Simulation summary

compound & space group & system & expt. & functional & remark & result \\
\hline
κ-Fe₃AlC & Pm3̄m, #221 & under biaxial strain of -0.75% in the (110) plane & - & PBEsol & - & theoretical density 6.807 g cm⁻³; average nearest-neighbor distance ⟨d_NN⟩ 1.998 Å; minimum distance from Fe to its nearest neighbors 1.842 Å \\
tetradymite-type Sb₂SeTe₂ & R3̄m, #166 & +3.6% uniaxial deformation along [0001], cell otherwise fixed & unstrained Sb2SeTe2 (rhombohedral tetradymite-type, R-3m): highest zone-centre phonon = 168 cm⁻¹ (300 K, polarised micro-Raman) & PET-MAD-S 1.6+D3(BJ) (machine-learned potential) & without LO-TO splitting & top zone-centre optical mode 188 cm^-1 \\
ScInN2 & Amm2 & - & - & PET-OMat-S (machine-learned potential) & - & mean atomic volume 12.3 Å³ per atom \\
orthorhombic AsSI & Pnma, #62 & under biaxial strain of -2% in the (001) plane & - & r2SCAN+D3(BJ) & - & longest center-to-vertex distance in the As coordination polyhedron 2.533 Å; relative change in the (001) interplanar spacing 1.481 % \\
GeSb₂Te₄ & - & free-standing 2D crystal, biaxially strained in plane by +1.5% & - & PBEsol & - & strain energy 3.291 meV/atom; mean normal membrane stress (tension positive) 1.629 N/m \\
rhombohedral Al₂PAs & R3m, #160 & strained +1.2% in shear between [0001] and [11̄00] & - & MACE-MPA-0 (machine-learned potential) & - & strain energy 0.341 meV/atom; shear component of the stress tensor 0.414 GPa \\
Si₂AsP & - & free-standing 2D crystal, biaxially strained in plane by +1% & - & HSE06@PBE & - & theoretical smallest valence-to-conduction band gap at the same k-point 2.505 eV \\
C40 CrSi₂ & - & - & highest zone-centre phonon = 456 cm⁻¹ (single crystal, 295 K, circularly polarised Raman) & PBEsol & without LO-TO splitting & top zone-centre optical mode 483 cm^-1 \\
NiCdGe8 & C222 & - & - & revPBE & - & theoretical bandgap energy 0.00 eV \\
trigonal InScO₃ & P3m1, #156 & - & - & mBJ & - & theoretical smallest valence-to-conduction band gap at the same k-point 3.884 eV \\
tetragonal Li₂MgTa₂O₇ & I4/mmm, #139 & - & - & PBEsol & without LO-TO splitting & top zone-centre optical mode 854 cm^-1 \\
orthorhombic ZrTiSiGe & Pmmm, #47 & uniaxially strained by +3% along [001] & - & SCAN & - & theoretical bandgap energy 0.00 eV \\
monoclinic Ge₄S₆TeSe & Pm, #6 & - & - & r2SCAN+rVV10 & - & mean density of states in a window of roughly ±0.4 eV centred on E_F 0.175 states/eV per atom \\
hexagonal Sc₂InAlO₆ & P6̄m2, #187 & at 16 GPa & - & LDA & - & mean atomic volume 10.6 Å³ per atom \\
monoclinic FeNiBP & Pm, #6 & at 4 GPa & - & PBEsol & - & cell parameter a 4.078 Å; b-axis lattice constant 3.209 Å; unit-cell parameter c 5.686 Å; theoretical density 6.985 g cm⁻³; average nearest-neighbor distance ⟨d_NN⟩ 2.042 Å; minimum distance from P to its nearest neighbors 1.966 Å \\
rhombohedral Ta₂Nb₂MoC₅ & R3̄m, #166 & under biaxial strain of +2% in the (0001) plane & - & r2SCAN & - & mean density of states in a window of roughly ±0.2 eV centred on E_F 0.415 states/eV per atom \\
rock-salt SrTe & Fm-3m & -1.6% biaxial strain in the (001) plane & - & r2SCAN & without LO-TO splitting & top zone-centre optical mode 130 cm^-1 \\
orthorhombic Sn₂GeSi & Pmm2, #25 & - & - & LDA & - & longest center-to-vertex distance in the Si coordination polyhedron 2.579 Å \\
orthorhombic Fe₄Co₃Pt & Cmmm, #65 & - & - & EAM (force field) & without LO-TO splitting & top zone-centre optical mode 311 cm^-1 \\
TiSeTe & - & free-standing 2D crystal & - & r2SCAN & doubtful & electron affinity χ 5.16 eV \\
rhombohedral Na₂TaNbO₆ & R3̄, #148 & - & - & PW91 & doubtful & conduction-band effective mass 0.48 m0 \\
CuSbOS & R3m & - & - & PBE & without LO-TO splitting & top zone-centre optical mode 304 cm^-1 \\
L12 Ni₃Ge & - & lattice fixed to that of Ni₃Mn & - & PBEsol & doubtful & mean density of states in a window of roughly ±0.2 eV centred on E_F 0.463 states/eV per atom \\
trigonal HfZrN₂ & P3̄m1, #164 & uniaxially strained by -1.5% along [112̄0] & - & PBEsol & - & mean density of states in a window of roughly ±0.2 eV centred on E_F 0.281 states/eV per atom \\